According to evGW0@PBEsol, Mg4HgS5 (R3m) has a calculated lowest direct band-gap energy E_dir of 2.340 eV.
According to vdW-DF-C09, Ga4Te2SeS (R3m) has a calculated lowest direct band-gap energy E_dir of 0.286 eV.
According to HSE06, tetragonal NaAgS (P4/nmm) has a calculated lowest direct band-gap energy E_dir of 1.284 eV.
In the lab, InGaZnO4 (R-3m) at ambient pressure shows a band gap of 3.27 eV (powder, optical gap). At the HSE06 level, InGaZnO4 (R3m) (at 4 GPa) shows a calculated lowest direct band-gap energy E_dir of 3.066 eV.
At the HSE06 level, ScTiNO2 (I212121) shows a calculated lowest direct band-gap energy E_dir of 2.947 eV.
According to SCAN0, MgCd3S3Se (P3m1) (+2.4% biaxial strain in the (0001) plane, other dimensions held) has a calculated lowest direct band-gap energy E_dir of 2.842 eV.
Measurements on unstrained ZnS (sphalerite, F-43m) find a band gap of 3.54 eV (298 K). According to HSE06, trigonal ZnS (P3m1) (under biaxial strain of -1.5% in the (10-10) plane) has a calculated lowest direct band-gap energy E_dir of 3.368 eV, a strain energy of 3.854 meV per atom and a mean biaxial stress (tension positive) of -2.077 GPa.
According to r2SCAN+D4, K3RbF4 (Cmmm) has a calculated lowest direct band-gap energy E_dir of 6.738 eV.
According to HSE06+D3(BJ), rhombohedral CaHgAsCl (R-3m) has a calculated lowest direct band-gap energy E_dir of 0.644 eV and a hole effective mass (harmonic mean over directions) of 0.240 m0.
At the HSEsol level, triclinic AuBiW2O8 (P-1) shows a calculated lowest direct band-gap energy E_dir of 3.122 eV, a hole effective mass (harmonic mean over directions) of 2.437 m0, a Hill shear modulus of 44.89 GPa, an aggregate Young's modulus Y (VRH) of 117.7 GPa, a Hill-averaged Poisson ratio of 0.310 and a longitudinal sound speed in the polycrystalline material of 4.221 km/s.
At the evGW0@r2SCAN level, trigonal Mg2CdZn3Te6 (P3m1) (under biaxial strain of +2.4% in the (0001) plane) shows a calculated lowest direct band-gap energy E_dir of 2.323 eV.
In the lab, SrTe (Fm-3m) shows a smallest direct gap of 3.6 eV (optical spectroscopy). According to HSE06, rock-salt SrTe (Fm-3m) has a calculated lowest direct band-gap energy E_dir of 3.295 eV.
At the HSEsol+SOC level, LaYMo2N6 (Amm2) shows a calculated lowest direct band-gap energy E_dir of 1.938 eV.
At the r2SCAN+SOC level, monoclinic Tl3In2Cl2Br3 (Cm) shows a calculated lowest direct band-gap energy E_dir of 2.003 eV.
At the HSE06 level, HgCd5S3Se3 (P3m1) shows a calculated lowest direct band-gap energy E_dir of 1.208 eV.
At the r²SCAN level, Ga3AlNAs3 (Pmm2) shows a calculated lowest direct band-gap energy E_dir of 0.286 eV.
According to LDA, ZnIn4P4S (R3m) has a calculated lowest direct band-gap energy E_dir of 0.374 eV.
At the HSE12+SOC level, rhombohedral Lu2OSeF2 (R-3m) (under biaxial strain of -1% in the (11-20) plane) shows a calculated lowest direct band-gap energy E_dir of 4.047 eV.
According to evGW0@PBEsol, cubic K6OTe2 (Fm-3m) has a calculated lowest direct band-gap energy E_dir of 2.664 eV.
At the r²SCAN level, trigonal CaAlGeH (P3m1) shows a calculated lowest direct band-gap energy E_dir of 1.570 eV.
At the BEEF-vdW level, Rb2TeBr4I2 (C2/m) shows a calculated lowest direct band-gap energy E_dir of 2.125 eV.
According to r²SCAN, tetragonal ordered ZnSn0.5Si0.5N2 (I-4) (under biaxial strain of -2% in the (001) plane) has a calculated lowest direct band-gap energy E_dir of 1.976 eV.
According to r2SCAN0+SOC, orthorhombic ZnPb3O4 (Pmm2) has a calculated lowest direct band-gap energy E_dir of 4.060 eV.
According to PBE0, tetragonal CdZn2S3 (I-4m2) (under biaxial strain of +2.25% in the (001) plane) has a calculated lowest direct band-gap energy E_dir of 3.397 eV.